Calculated properties

We ran LDA on Ba2TlSbO6 (#87) and found that its calculated bandgap energy is 0.67 eV.
We ran r²SCAN on wurtzite InP (P63mc) and found that its density is 4.703 g/cc, its mean distance to the closest neighbouring atom is 2.555 Å, its a-axis length is 4.168 Å, its c-axis length is 6.843 Å and its shortest In–X distance (X any atom) is 2.555 Å. Measurements on InP (F-43m) find a density of 4.81 g/cm³. Measurements on InP (P63mc) find a = 4.142, c = 6.801 Å (nanostructure, X-ray diffraction).
We ran GGA-PBEsol on Cu2CdSnTe4 (I-42m) (remark: without LO-TO splitting) and found that its highest optical phonon frequency at Γ is 184 cm-1. Experiment gives it a highest zone-centre phonon of 196 cm⁻¹ (powder, Raman).
When A-type Y2O3 (P-3m1) is calculated with HSE06, the calculated bandgap energy is 5.76 eV. As measured, Y2O3 (cubic bixbyite, Ia-3) has an optical gap of 5.71 eV (powder, diffuse reflectance).
When TiNH (#216) (shear strain of +1.5% between the [001] and [110] directions) is calculated with LDA, the calculated minimum direct band gap is 0.470 eV.
When TaV2W3C3 (#156) is calculated with HSE06 (remark: doubtful: it includes the strain energy of another functional's geometry), the enthalpy of formation is -0.37 eV/atom.
When Ti3NbMoAl3 (#99) is calculated with HSE06, the DOS within ~0.2 eV of E_F is 0.643 states/eV per atom.
We ran GGA-PBEsol on InAl2SbAs2 (P3m1) and found that its Θ_D (elastic) is 287.6 K.
We ran r²SCAN on AgCd2GaS4 (#121) (remark: doubtful: two programs disagree under PBEsol) and found that its κ_ph ∥ c at 300 K is 2.529 W/m·K.
We ran GGA-PBEsol on GaAl3As2BiSb (#8) and found that its V/N is 26.4 Å³ per atom.
When CsBe4P3 (#123) is calculated with GGA-PBEsol (remark: without LO-TO splitting), the highest optical phonon frequency at Γ is 610 cm-1.
We ran r2SCANh on ZnHg4STe4 (#44) and found that its calculated bandgap energy is 0.19 eV.
When B4N3P (Cm) is calculated with MS2 (remark: doubtful: it includes the strain energy of another functional's geometry), the enthalpy of formation is -0.65 eV/atom.
We ran r²SCAN on SnS (#87) and found that its total (electronic + ionic) dielectric constant is 16.0. As measured, SnS (orthorhombic, distorted NaCl, Pnma) has a static permittivity of 32.
When LaAgAu3In (#160) is calculated with r²SCAN (remark: doubtful: the cell and its end members may not have kept one structure), the formation energy referenced to the F-43m phases of LaAg4In and LaAu4In is -24.91 meV atom⁻¹.
We ran r²SCAN on ZrTe4 (P4/mcc) and found that its density is 6.133 g/cc, its mean distance to the closest neighbouring atom is 2.918 Å, its a-axis length is 6.639 Å, its c-axis length is 7.391 Å and its mean Zr-site bond distance (CN = 8) is 3.007 Å.
When Zn3Cu (#47) is calculated with r²SCAN (remark: without LO-TO splitting), the highest optical phonon frequency at Γ is 207 cm-1.
When CrCo2Ga (#139) is calculated with r²SCAN, the DOS within ~0.4 eV of E_F is 0.815 states/eV per atom, the spin polarisation near the Fermi level is 57.38 %, the maximum phonon frequency at Γ (simulation cell) is 289.6 cm-1 and the maximum site-projected spin moment is 1.700 μB.
We ran r²SCAN on Na2Bi2O2SSe (#99) (+1.5% [001] uniaxial strain, lateral dimensions fixed) (remark: without LO-TO splitting) and found that its highest optical phonon frequency at Γ is 446 cm-1.
We ran r²SCAN on γ′-Fe4N (#221) and found that its net magnetization is 2.18 Bohr magnetons per atom. When Fe4N (Pm-3m) is measured, the saturation moment per atom is 1.78 μB (cubic, low temperature).
We ran GGA-PBEsol on CoAlGe (#129) (remark: without LO-TO splitting) and found that its highest optical phonon frequency at Γ is 361 cm-1.
When YVS4 (#2) (3 GPa) is calculated with HSE06+D3, the lowest zone-center optical phonon frequency (negative if imaginary) is 85.76 cm-1.
When Ti4MoWAl6 (#12) (+1.6% uniaxial strain parallel to [010]) is calculated with PET-OMat-S (machine-learned potential), the V/N is 15.9 Å³ per atom.
We ran BLYP on Ti6Al3CN2 (#8) and found that its DOS within ~0.4 eV of E_F is 0.479 states/eV per atom.